Computed values

r2SCAN predicts that InS (space group Pnnm) (-1.5% (010) biaxial strain) has an average volume per atom of 24.2 Å³/atom. Experiment gives unstrained InS (Pnnm) a volume of 23.29 Å³/atom (diffraction).
r2SCAN predicts that TaOsRh2 (space group P4/mmm) has a ΔH_f of -0.46 eV atom⁻¹.
PBEsol predicts that scheelite-type CaMoO4 (space group I41/a) (+2% uniaxial strain along [001], other dimensions held) (remark: without LO-TO splitting) has a highest optical phonon frequency at Γ of 876 cm^-1. Experiment gives unstrained CaMoO4 (I41/a) a highest zone-centre phonon of 879 cm⁻¹ (spontaneous Raman).
PET-OMAD-S (machine-learned potential) predicts that SrAl4 (space group I4/mmm) has a C44 of 4.79 GPa, a Poisson's ratio ν_H in the Hill approximation of 0.382, a polycrystalline longitudinal elastic wave velocity v_l of 4.807 km/s, a shear sound speed (polycrystalline) of 2.100 km/s and a Debye temperature from elastic constants of 252.9 K.
B3LYP gives kesterite-type Cu2ZnSnSe4 ((100)-plane biaxial strain: +1%, cell clamped out of plane) a calculated E_gap of 1.00 eV. As measured, unstrained Cu2ZnSnSe4 (tetragonal (kesterite or stannite), I-4) has a band gap of 0.93 eV (300 K, spectroscopic ellipsometry).
r2SCAN predicts that Na2LiTlI4 (space group Cmmm) ((010)-plane biaxial strain: +1%, cell clamped out of plane) has a static dielectric constant ε_0 of 16.0.
N12 gives LaYCuZn (space group P4mm) (remark: without LO-TO splitting) a highest optical phonon frequency at Γ of 149 cm^-1.
HSE06 gives β-TaNO (space group P21/c) a calculated minimum direct band gap of 3.331 eV. Experiment gives it a smallest direct gap of 2.67 eV (powder, optical).
LDA gives CoSnPb (space group Ima2) a density of states within about 0.4 eV of the Fermi energy of 0.668 states/eV per atom.
PBEsol predicts that YSc2InN4 (space group Pmm2) has a K_0 of 189 GPa.
PBEsol+DMFT predicts that Sc2ZrTiAg8 (space group I4/mmm) has a calculated E_gap of 0.00 eV.
HSE06 gives Cd5MgS4Se2 (space group P-3m1) an average volume per atom of 20.7 Å³/atom.
PET-OMAD-S (machine-learned potential) predicts that La4Mg3Ga (space group R-3m) (at 3 GPa) (remark: without LO-TO splitting) has a highest optical phonon frequency at Γ of 219 cm^-1.
PBEsol+DMFT gives B19 VPt (space group Pmma) a largest persistent d-electron local moment in the paramagnet of 0.500 μB, a largest instantaneous d-electron local moment of 1.975 μB and a quasi-particle mass in units of the bare band mass of 1.499.
LDA gives In3Sn (space group I4/mmm) (remark: doubtful) a density of states within about 0.2 eV of the Fermi energy of 0.413 states/eV per atom.
PET-OMAD-S (machine-learned potential) gives In2Ga2AlP5 (space group I-4m2) a Hill shear modulus of 35.84 GPa, a VRH-averaged elastic modulus E of 92.43 GPa, a C11 of 130.2 GPa, a C12 of 32.90 GPa, a C13 of 56.59 GPa and a C33 of 105.6 GPa.